Computed values

Formula & Space group & System & Method & Remark & Result & observed \\
\hline
Cu$_{3}$Mg(OH)$_{6}$Cl$_{2}$ & P$\bar{3}$m1, no. 164 & - & r2SCAN+rVV10 & - & Cu spin moment 0.70 μ_B & - \\
rock-salt YN & Fm-3m & - & r²SCAN & - & V/N 14.7 Å3/atom & volume 14.50 Å³/atom (diffraction) \\
C-type Sc$_{2}$O$_{3}$ & - & using the r²SCAN-relaxed structure & DD-RSH-CAM & - & theoretical bandgap 7.23 eV & band gap 5.7 eV \\
rhombohedral Bi$_{2}$Se$_{3}$ & R$\bar{3}$m, no. 166 & - & SCAN & - & P-wave velocity 2.65 km/s; shear-wave speed 1.59 km/s; Debye characteristic temperature 161 K & Debye temperature 182 K \\
chalcopyrite AgGaSe2 & I-42d & - & SCAN & - & unit-cell parameter a 5.981 Å; cell parameter along the c axis 11.047 Å & a = 5.989 Å (powder X-ray diffraction) \\
uvarovite garnet Ca$_{3}$Cr$_{2}$Si$_{3}$O$_{12}$ & - & - & rVV10 & - & G$_{iso}$ 86.9 GPa; E$_{iso}$ 219 GPa; orientation-averaged Poisson's ratio 0.258; C11 286 GPa; C12 82.7 GPa; C13 82.7 GPa & shear modulus 92 GPa (uvarovite, garnet, single crystal, 298 K), C11 304 GPa (uvarovite, garnet, single crystal, 298 K), C12 91 GPa (uvarovite, garnet, single crystal, 298 K) \\
anti-CdI2-type Ta$_{2}$C & - & - & BEEF-vdW & - & V/N 13.9 Å3/atom & volume 13.77 Å³/atom (293 K, diffraction) \\
CdI2-type TiCl$_{2}$ & - & - & PBEsol & - & Ti spin moment 0.00 μ_B & - \\
Y$_{3}$Sc$_{2}$Al$_{3}$O$_{12}$ garnet & - & - & BEEF-vdW & - & V/N 12.1 Å3/atom & volume 11.55 Å³/atom (diffraction) \\
Ti2GaN & P63/mmc & - & r2SCAN+rVV10 & - & bulk modulus B$_{0}$ 176 GPa & bulk modulus 189 GPa (anvil cell compression) \\
CdSc2S4 & Fd-3m & - & r²SCAN & - & unit-cell parameter a 10.780 Å & a = 10.733 Å (spinel) \\
ErAu$_{2}$ & I4/mmm, no. 139 & - & MS2 & - & unit-cell parameter a 3.643 Å; cell parameter along the c axis 8.866 Å & a = 3.665, c = 8.932 Å (CaC2 type) \\
Ca$_{5}$(BO$_{3}$)$_{3}$F & Cm, no. 8 & - & rVV10 & - & ΔH$_{f}$ -3.19 eV/atom & - \\
Pr$_{2}$Te$_{4}$O$_{11}$ & C2/c, no. 15 & - & r²SCAN & - & V/N 15.7 Å3/atom & volume 14.89 Å³/atom (diffraction) \\
double perovskite Ba2CoO6W & - & - & RPBE & of the electrons alone, at long wavelengths & index of refraction (n) 2.57; refractive index anisotropy (Δn) 0.000 & - \\
KNb$_{3}$O$_{8}$ & Cmcm, no. 63 & - & r²SCAN & - & ΔH$_{f}$ -2.86 eV/atom & - \\
pyrite-type OsS2 & Pa-3 & - & HSE06 & - & unit-cell parameter a 5.601 Å & a = 5.64 Å (C2 pyrite) \\
ScMn$_{2}$ Laves phase & - & - & PBEsol & - & unit-cell parameter a 4.827 Å; cell parameter along the c axis 7.949 Å & a = 5.03, c = 8.19 Å (MgZn2 type (C14)) \\
chalcopyrite CdGeAs$_{2}$ & - & - & OFR2 & - & P-wave velocity 4.29 km/s; shear-wave speed 2.31 km/s; Debye characteristic temperature 261 K & longitudinal speed of sound 3.78 km/s, Debye temperature 241 K (chalcopyrite, calorimetric, 0 K value, low-temperature specific heat) \\
Bi$_{3}$O$_{4}$Cl & C2/c, no. 15 & - & rev-vdW-DF2 & - & ΔH$_{f}$ -1.35 eV/atom & - \\
β-pyrochlore KOs$_{2}$O$_{6}$ & - & - & BEEF-vdW & - & V/N 14.8 Å3/atom & volume 14.25 Å³/atom (diffraction) \\
α-Fe2O3 & R-3c & - & rVV10 & - & V/N 10.1 Å3/atom & volume 10.06 Å³/atom (diffraction) \\
rocksalt SrO & - & - & HSE06+D3 & - & electronic part of the relative permittivity (ε$_{el}$) 3.39 & electronic permittivity 3.31 (square of refractive index, labelled sodium D line) \\
Bi$_{2}$Mo$_{2}$O$_{9}$ & P2$_{1}$/c, no. 14 & - & PBE+U & of the electrons alone, at long wavelengths & index of refraction (n) 2.27; refractive index anisotropy (Δn) 0.0403 & - \\
B2 TlCl & - & - & HSE06 & without LO-TO splitting & highest phonon wavenumber at q = 0 (without LO–TO splitting) 22 1/cm & zone-centre TO phonon 63 cm⁻¹ (infrared reflectivity oscillator fit) \\
Be4Si2O7(OH)2 & Cmc21 & - & HSE06+D3 & - & theoretical smallest direct gap 8.21 eV & - \\
YSi2 & P6/mmm & - & PBEsol & - & unit-cell parameter a 4.066 Å; cell parameter along the c axis 3.894 Å & a = 3.83, c = 4.14 Å (diffraction) \\
Y-211 (BaY$_{2}$CuO$_{5}$) & - & - & r2SCAN+D4 & - & unit-cell parameter a 12.133 Å; cell length b 5.649 Å; cell parameter along the c axis 7.132 Å & a = 12.179, b = 5.659, c = 7.133 Å (diffraction, on the paper's own axes) \\
Ni$_{2}$Si & Pnma, no. 62 & - & PBE & - & unit-cell parameter a 5.019 Å; cell length b 3.733 Å; cell parameter along the c axis 7.074 Å & a = 5.007 Å (powder XRD at room temperature, on the paper's own axes) \\
D024 TiPd$_{3}$ & - & - & r2SCAN+rVV10 & - & ΔH$_{f}$ -0.67 eV/atom & formation enthalpy -260 kJ/mol (powder, direct synthesis calorimetry) \\
B2 NiAl & Pm-3m & - & PET-MAD, Reuss's bound at 300 K, on a structure that the potential relaxed and DFT didn't & - & bulk modulus B$_{0}$ 135 GPa & bulk modulus 158 GPa \\
paraelectric SbSI & Pnma, no. 62 & - & AM05 & - & C33 4.8 GPa; C44 5.8 GPa; C66 2.2 GPa & - \\